Simulation summary

According to r2SCAN meta-GGA, SnMnO₃ (space group R3̄, #148) (at the lattice parameters of MnGeO₃) has a maximum local spin moment of 4.447 μ_B.

According to DFT (PBEsol), 4H-MnSrO₃ (space group P6₃/mmc, #194) (+0.8% axial strain in the [11̄00] direction) (remark: not the ground state) has a maximum local spin moment of 2.639 μ_B, an E(ε) − E(0) of 0.404 meV per atom and a uniaxial stress σ (positive in tension) of 1.616 GPa. As measured, unstrained MnSrO3 (Pm-3m) has an ordered moment of 2.6 μB (for Mn, 77 K, neutron diffraction).

At the PBE+U level, FeNaF₃ (space group Cmcm, #63) shows a maximum local spin moment of 3.780 μ_B. In experiments on FeNaF3 (Pnma), the ordered moment is 4.246 μB (for Fe, 2 K, neutron powder diffraction).

At the rev-vdW-DF2 level, lacunar spinel AlMo₄S₈ (space group F4̄3m, #216) shows a maximum local spin moment of 0.160 μ_B.

According to DFT (PBEsol), TiAgCs₂F₆ (space group Fm3̄m, #225) (at the lattice parameters of Rb₂AgTiF₆) has a maximum local spin moment of 0.884 μ_B.

According to DFT (PBE), Cr5CuGe3 (space group P63/mcm) has a maximum local spin moment of 2.290 μ_B.

At the DFT (PBE) level, alpha-FeSO4 (space group Cmcm) (+2.4% uniaxial strain along [100], other dimensions held) shows a maximum local spin moment of 3.331 μ_B, an E(ε) − E(0) of 2.752 meV per atom and a uniaxial stress σ (positive in tension) of 2.801 GPa. When unstrained FeSO4 (CrVO4 type, Cmcm) is measured, the ordered moment is 4.1 μB (for Fe).

At the HSE06 hybrid DFT level, Hf₂VS₃Se₃ (space group P3m1, #156) shows a maximum local spin moment of 1.412 μ_B.

At the DFT (PBE) level, MnGe₃S₂Se₂ (space group Imm2, #44) shows a maximum local spin moment of 4.315 μ_B.

At the PBE+U level, MnAlLiO₄ (space group Pnma, #62) shows a maximum local spin moment of 3.110 μ_B.

According to r2SCAN meta-GGA, HfMnO₃ (space group Pnma, #62) has a maximum local spin moment of 4.530 μ_B.

According to r2SCAN meta-GGA, CoLa₄O₇ (space group C2/m, #12) has a maximum local spin moment of 2.490 μ_B.

At the PBE+U level, VAgF₄ (space group C2/c, #15) shows a maximum local spin moment of 1.910 μ_B.

At the r2SCAN meta-GGA level, MnZrSr₂O₆ (space group Fm3̄m, #225) shows a maximum local spin moment of 2.810 μ_B.

At the r2SCAN meta-GGA level, LiFePO4 (space group Pnma) (-2% biaxial strain in the (001) plane) (remark: not the ground state) shows a maximum local spin moment of 3.655 μ_B. When unstrained LiFePO4 (olivine, Pnma) is measured, the ordered moment is 3.93 μB (single crystal, for Fe, 10 K, single-crystal neutron diffraction).

According to PBE+U, AgFe₅F₁₂ (space group Cmmm, #65) has a maximum local spin moment of 4.070 μ_B.

At the DFT (PBE) level, NaNiVO4 (space group Cmcm) shows a maximum local spin moment of 1.555 μ_B.

At the DFT (PBE) level, Mg2Mn2SeTe3 (space group P3m1) (remark: not the ground state) shows a maximum local spin moment of 4.288 μ_B.

At the r2SCAN+rVV10 level, Sr2MnFeO6 (space group P4/mmm) (+1.5% biaxial strain in the (001) plane) shows a maximum local spin moment of 3.272 μ_B.

According to PBE+U, VCd₂ScO₆ (space group Cmc2₁, #36) has a maximum local spin moment of 0.000 μ_B.

At the DFT (PBE) level, Mn₃Ba₂As₄ (space group I222, #23) shows a maximum local spin moment of 3.380 μ_B.

At the DFT (PBE) level, V₂SrBaO₆ (space group P6̄m2, #187) shows a maximum local spin moment of 0.219 μ_B.

According to DFT (PBE), Ni₂Fe₈Y₅ (space group I4̄, #82) has a maximum local spin moment of 2.170 μ_B.

According to HSE06 hybrid DFT, Al₂Co₃GeO₈ (space group Imm2, #44) (-2.25% axial strain in the [100] direction) has a maximum local spin moment of 2.499 μ_B.